Simulation summary

compound; symmetry; system; theory; remark; result; experiment
Lu7Ru2S2; Imm2; -; DFT (r2SCAN); -; bulk modulus K 82 GPa; -
La3Mo4O16F; P-1; -; hybrid DFT (HSE06); -; formation energy per atom -2.66 eV/atom; -
NbMo2O8; P-3m1; -; DFT (r2SCAN); the magnetic order is undecided; net spin moment 0.05 μB per atom; -
bismuth copper oxytelluride; P4/nmm; -; r2SCAN+rVV10; -; "density ρ 8.99 g cm⁻³; decomposition energy (negative if stable) 23 meV atom⁻¹; cohesive energy 3.65 eV/atom"; -
HfIn; P4/mmm; -; r2SCAN+rVV10; -; "density ρ 11.56 g cm⁻³; decomposition energy (negative if stable) -19 meV atom⁻¹; cohesive energy 4.95 eV/atom; DOS(EF) 0.53 per eV per atom"; -
Zn24Ga23AlO24N24; Cm; -; DFT (r2SCAN); -; cell volume per atom 11.7 A^3/atom; -
Sc2RhGa; Fm-3m; -; r2SCAN+rVV10; -; "mean specific surface energy of the Wulff polyhedron 1.573 J m-2; Wulff shape flatness 1; elongation of the Wulff shape 1; sphericity Ψ of the equilibrium particle shape 0.95; energy of formation of a 5 nm nanocrystal -0.600 eV/atom"; -
Ta2MnOs; Fm-3m; -; DFT (r2SCAN); -; "largest atomic magnetic moment 1.29 μ_B; magnetization 0.00 T; absolute DOS spin polarization at EF 0.00 %; min(E_non-FM) − EFM -27 meV per magnetic atom"; -
MoBe8Sn4Si3P16; I-4; -; HSEsol; -; formation energy per atom -0.29 eV/atom; -
Ca3Si2P4; P21/c; (10-1) surface; DFT (r2SCAN); -; E_surf 0.61 J m-2; -
BaCaFeF7; P21/c; (12-1) surface; r2SCAN+U; perhaps lowered by a distortion; E_surf 0.43 J m-2; -
CdZr(AsO4)2; C2/m; -; DFT (r2SCAN); -; "density ρ 4.75 g cm⁻³; decomposition energy (negative if stable) 33 meV atom⁻¹; cohesive energy 4.89 eV/atom"; -
Ni8P3; R-3c; -; DFT (r2SCAN); -; net spin moment 0.00 μB per atom; -
NiVO4; C2/c; -; DFT (r2SCAN); -; formation energy per atom -1.86 eV/atom; -
tetradymite (Bi2Te2S); -; -; vdW-DF-cx; -; "layer exfoliation energy 22.0 meV/Å²; monolayer ionization potential 5.491 eV; net magnetic moment per unit area of a freestanding monolayer 0 μB per nm²; calculated monolayer Eg,dir − Eg 0.26 eV; calculated band gap increase from bulk to freestanding monolayer 0.77 eV"; -
rutile-type cobalt difluoride; -; -; r2SCAN+U; -; cell volume per atom 11.7 A^3/atom; volume 11.69 Å³/atom (diffraction)
MgZnSnO4; P4322; -; an optimally tuned hybrid (PBE-based); -; "tuned fraction of short-range exact exchange 29.0 %; spread of the WF selected for tuning 0.92 Å²"; -
ordered Sr0.75Ca0.25Ag; Pm; -; DFT (r2SCAN); -; bulk modulus K 32 GPa; -
Ir8As23N; Pm; -; hybrid DFT (HSE06); -; formation energy per atom -0.46 eV/atom; -
ordered Ga0.875Al0.125Sb; F-43m; -; DFT (r2SCAN); -; net spin moment 0.00 μB per atom; -
BaTeS3; Pnma; -; a fit to the RPA's screening (on r2SCAN's bands); -; screening wave vector 1.22 Å⁻¹; -
Mg4Mo2O9; P-3c1; no spin; hybrid DFT (HSE06); -; cell volume per atom 10.4 A^3/atom; -
Ca3CrN4; Pmn21; -; derived from a search for surface states (r2SCAN); may differ on a face or cut of like energy; surface-to-bulk band gap ratio (semilocal DFT) 67 %; -
HfGe2O6; C2/c; Ag interstitial (Ag(i)); the study of a defect (r2SCAN, against HSE06's band edges); -; "mid-gap defect formation energy in the most favourable chemical-potential limit 0.30 eV; interstitial formation energy at mid-gap (elemental reference) 0.30 eV"; -
BaCrN2; P4/nmm; -; DFT (r2SCAN); -; cell volume per atom 15.0 A^3/atom; -
Ho2CdSb4; P-4m2; -; r2SCAN+rVV10; 4f levels left out; calculated energy gap 0.00 eV; -
bismuth oxytelluride; I4/mmm; Ga incorporated on the Bi sublattice (Ga(Bi)); the study of a defect (r2SCAN, against HSE06's band edges); -; mid-gap defect formation energy in the most favourable chemical-potential limit 2.15 eV; -
Cu2BeGeTe4; I-4; -; hybrid DFT (HSE06); -; cell volume per atom 25.7 A^3/atom; -
La2W19O57; P-1; -; DFT (r2SCAN); -; "G-modulus 119 GPa; E 306 GPa"; -
CaAg2Ge2; I4/mmm; neutral vacant Ca site (Va(Ca)), Ca-rich; DFT (r2SCAN); -; formation enthalpy 3.70 eV; -
tungsten hemiboride; I4/mcm; (001) surface, sites: 2; RPA, on RPBE's structures; -; ΔE_ads of CO at the RPA level -2.33 eV; -
Hg3Cd8OsTe12; P1; (10-1) surface; r2SCAN+rVV10; -; E_surf 0.34 J m-2; -